Simulation summary

* HfSnS2Se2 in P2/m, #10: PBE+D3(BJ) E_form -0.90 eV atom⁻¹
* aluminium phosphate in P63mc, #186: PBE+D4 V/N 17.9 Å3/atom [observed: AlPO4 (P3221): volume 12.88 Å³/atom (298 K, diffraction)]
* bcc tantalum metal: GGA-PBE V/N 18.3 Å3/atom [observed: volume 18.06 Å³/atom (diffraction)]
* perovskite-type RbNbO3 in Amm2: GGA-PBEsol direction-averaged optical dielectric constant 5.381, long-wavelength index of refraction (isotropic average) 2.320
* CuGe2N3 in Cmc21, -0.8% biaxial strain in the (001) plane: PET-MAD-S 1.6 (machine-learned potential) strain energy E_s 1.672 meV per atom, half-trace of the in-plane stress tensor (compression negative) -2.972 GPa
* Sn2CTe6 in C222, #21: GGA-PBE V/N 44.9 Å3/atom
* pyrite copper disulfide, -3% uniaxial strain along [111]: rSCAN D(E) averaged from about 0.4 eV below to about 0.4 eV above E_F 0.495 states/eV per atom
* TiTaGeSi3 in C2: GGA-PBEsol D(E) averaged from about 0.2 eV below to about 0.2 eV above E_F 0.277 states/eV per atom